Computed values

When hole-type charge carriers in BaPt2S4 [P2_1/m] is calculated with r²SCAN + SOC (remark: The undoped crystal's own electrons and holes change the coefficient by 10 μV/K or more up to 10¹⁸ per cm³ at 900 K, and the second set's often at heavier doping and lower temperature too. Those values hang on the gap, and on giving electrons and holes the same relaxation time. r2SCAN usually makes a gap too narrow. HSE06 gives these bands a gap of 2.12 eV), the S (300 K, doping 1e+18 cm⁻³) is 684 uV/K, the S (300 K, doping 1e+19 cm⁻³) is 485 uV/K, the S (300 K, doping 1e+20 cm⁻³) is 288 uV/K and the S (300 K, doping 1e+21 cm⁻³) is 101 uV/K.

When hole-type charge carriers in Ag2O6TeZn2 [C2/m] is calculated with r²SCAN + SOC (remark: The undoped crystal's own electrons and holes change the coefficient by 10 μV/K or more up to 10¹⁸ per cm³ at 900 K, and the second set's often at heavier doping and lower temperature too. Those values hang on the gap, and on giving electrons and holes the same relaxation time. r2SCAN usually makes a gap too narrow. HSE06 gives these bands a gap of 2.12 eV), the S (300 K, doping 1e+18 cm⁻³) is 628 uV/K, the S (300 K, doping 1e+19 cm⁻³) is 430 uV/K, the S (300 K, doping 1e+20 cm⁻³) is 236 uV/K and the S (300 K, doping 1e+21 cm⁻³) is 72 uV/K.

We ran DFT (r2SCAN) on scandium dihydrogen phosphate [R3c] and found that its u_rms,∥c(Sc, 298 K) is 0.078 Å, its square root of the mean-square displacement (MSD) of Sc along an axis normal to c at 298 K is 0.086 Å, its u_rms,∥c(H, 298 K) is 0.181 Å, its square root of the mean-square displacement (MSD) of H along an axis normal to c at 298 K is 0.216 Å, its u_rms,∥c(P, 298 K) is 0.105 Å and its square root of the mean-square displacement (MSD) of P along an axis normal to c at 298 K is 0.109 Å.

We ran DFT (r2SCAN) on AsO8VY2 [I-4m2] and found that its specific heat cv at 298 K is 0.510 kJ/(kg K).

We ran HSE06 + SOC on electrons in SrHfSiO5 [C2/c] and found that its peak thermoelectric power factor per relaxation time at room temperature for a thermopower magnitude of 100 μV/K or more is 3.1 ×10¹⁰ W/(m K² s) and its peak thermoelectric power factor per relaxation time at 600 K for a thermopower magnitude of 100 μV/K or more is 9.2 ×10¹⁰ W/(m K² s).

When BeCrEr3S7 [P6_3] (at 600 K) is calculated with DFT (r2SCAN), the frequency at which the normalised accumulated lattice thermal conductivity reaches 50% is 38 cm-1 and the frequency at which the normalised accumulated lattice thermal conductivity reaches 90% is 178 cm-1.

We ran DFT (r2SCAN) on magnesium tantalate [Pbcn] and found that its computed direct band gap with SOC is 4.72 eV. As measured, MgTa2O6 (P42/mnm) has a band gap of 4.28 eV (absorption edge in optical transmission).

When AlHSiSr [P3m1] (at 600 K) is calculated with DFT (r2SCAN), the heat-carrier mean free path (median) is 14 nm, the v_median of heat-carrying phonons is 3.0 km/s and the τ_median of heat-conducting phonons is 5.2 ps.

We ran r²SCAN + SOC on mobile electrons in orthorhombic palladium diselenide [Pbca] (remark: The undoped crystal's own electrons and holes change the coefficient by 10 μV/K or more up to 10²⁰ per cm³ at 300 K, up to 10²⁰ at 600 K and up to 10²⁰ at 900 K, and the second set's often at heavier doping and lower temperature too. Those values hang on the overlap, and on giving electrons and holes the same relaxation time. r2SCAN can close a real gap. HSE06 gives these bands a gap of 0.57 eV) and found that its S (900 K, doping 1e+18 cm⁻³) is -26 uV/K, its S (900 K, doping 1e+19 cm⁻³) is -31 uV/K, its S (900 K, doping 1e+20 cm⁻³) is -74 uV/K and its S (900 K, doping 1e+21 cm⁻³) is -114 uV/K.

When mobile electrons in CuNdOTe [P4/nmm] is calculated with hybrid DFT (HSE06), the maximum S²σ/τ at room temperature is 22 ×10¹⁰ W/(m K² s), the maximum S²σ/τ at 600 K is 51 ×10¹⁰ W/(m K² s) and the maximum S²σ/τ at 900 K is 77 ×10¹⁰ W/(m K² s).

We ran r²SCAN+rVV10 on Ca4SnTe5 [I4/mmm] and found that its average self-force constant of Ca is 63 N/m, its average self-force constant of Sn is 44 N/m and its average self-force constant of Te is 69 N/m.

We ran HSE06 + SOC on hole-type charge carriers in BGaO4Sn [Pnma] and found that its maximum S²σ/τ at room temperature is 6.5 ×10¹⁰ W/(m K² s), its maximum S²σ/τ at 600 K is 17 ×10¹⁰ W/(m K² s) and its maximum S²σ/τ at 900 K is 27 ×10¹⁰ W/(m K² s).

We ran DFT (r2SCAN) on BeGe2N4Zn [I-4] (at 600 K) and found that its size of cubic forces relative to harmonic forces in per cent for classical thermal motion is 18, its 4ph percentage of the scattering rate of heat-carrying modes is 5 and its percentage of lattice thermal conductivity from wave-like tunnelling is 1.

When CsCr(CO3)2 [R-3] (at 600 K) is calculated with r²SCAN+U, the phononic part of the thermal conductivity is 1.7 W/(m K), the phonon thermal conductivity of the isotopically pure crystal is 1.7 W/(m K), the lattice thermal conductivity at a grain size of 100 nm is 1.5 W/(m K), the thermal diffusivity α (lattice only) is 0.69 mm²/s, the constant-volume heat capacity is 2.48 MJ/(m³ K) and the heat-capacity-weighted anharmonic linewidth-to-frequency ratio in percent is 4.7.

When hole-type charge carriers in zinc nitride [Ia-3] is calculated with r²SCAN + SOC (remark: The undoped crystal's own electrons and holes change the coefficient by 10 μV/K or more up to 10¹⁹ per cm³ at 300 K, up to 10²⁰ at 600 K and up to 10²⁰ at 900 K, and the second set's often at heavier doping and lower temperature too. Those values, of which some even have their sign reversed, hang on the gap, and on giving electrons and holes the same relaxation time. r2SCAN usually makes a gap too narrow. HSE06 gives these bands a gap of 0.93 eV), the S (300 K, doping 1e+18 cm⁻³) is -16 uV/K, the S (300 K, doping 1e+19 cm⁻³) is 401 uV/K, the S (300 K, doping 1e+20 cm⁻³) is 248 uV/K and the S (300 K, doping 1e+21 cm⁻³) is 87 uV/K.

We ran r²SCAN + SOC on hole-type charge carriers in Cl7Nb3Te [P-3m1] (remark: The undoped crystal's own electrons and holes change the coefficient by 10 μV/K or more up to 10¹⁸ per cm³ at 600 K and up to 10²⁰ at 900 K, and the second set's often at heavier doping and lower temperature too. Those values, of which some even have their sign reversed, hang on the gap, and on giving electrons and holes the same relaxation time. r2SCAN usually makes a gap too narrow. HSE06 gives these bands a gap of 1.57 eV; The holes are so heavy that they may hop rather than move in bands, which the calculation assumes) and found that its maximum S²σ/τ at room temperature is 5.1 ×10¹⁰ W/(m K² s), its maximum S²σ/τ at 600 K is 4.7 ×10¹⁰ W/(m K² s) and its maximum S²σ/τ at 900 K is 4.0 ×10¹⁰ W/(m K² s).

We ran DFT (r2SCAN) on anticotunnite magnesium silicide and found that its ωp is 2.2 eV, its root mean square electron velocity on the Fermi surface is 0.56 ×10⁶ m/s, its ω_log is 18 meV, its coupling-weighted RMS phonon energy is 23 meV, its EPC constant λ × second moment of the phonon energy ⟨ω²⟩ is 130 meV² and its phonon energy ħω where cumulative λ(ω) reaches λ/2 is 19 meV.

When FeH4KO14P4 [P-1] is calculated with r²SCAN+U+rVV10, the √⟨u_a²⟩ of K at 298 K is 0.162 Å, the rms vibrational amplitude of K in the b direction at 298 K is 0.116 Å, the u_rms,∥c(K, 298 K) is 0.148 Å, the √⟨u_a²⟩ of Fe at 298 K is 0.080 Å, the rms vibrational amplitude of Fe in the b direction at 298 K is 0.090 Å and the u_rms,∥c(Fe, 298 K) is 0.087 Å.

When barium oxide [P6_3/mmc] (at 300 K) is calculated with r²SCAN+rVV10, the a-axis lattice thermal conductivity of a single 100 nm grain is 3.6 W/(m K), the lattice thermal conductivity along the b axis within a single 100 nm grain is 3.6 W/(m K) and the lattice thermal conductivity along the c axis within a single 100 nm grain is 6.4 W/(m K).

We ran r²SCAN+rVV10 on Ag2MgSnTe4 [I-4] and found that its frequency of the highest phonon mode is 261 cm-1, its highest longitudinal-optic mode frequency at the Brillouin zone centre is 261 cm-1, its mean vibrational frequency is 115 cm-1, its Debye temp. (from avg. phonon frequency) is 222 K, its widest phononic band gap is 53 cm-1 and its ZPVE is 21.5 meV per atom.

We ran r²SCAN and r²SCAN+rVV10 on Ba3STe2 [P-3m1] and found that its highest polar LO phonon frequency is 216 cm-1.

We ran DFT (r2SCAN) on As4CaRh6 [P-6m2] and found that its phonon energy at 50% accumulation of the 77 K electrical resistivity is 13 meV.

When Sr6YSc(BO3)6 [R-3] is calculated with DFT (r2SCAN), the percent change in lattice parameter a per 1% change in volume is 0.38 and the percent c-axis strain at 1% volumetric strain is 0.23.

When fcc lanthanum trihydride is calculated with DFT (r2SCAN), the computed smallest valence-to-conduction band separation at the same k-point is 0.28 eV. In the lab, it shows an optical gap of 1.87 eV.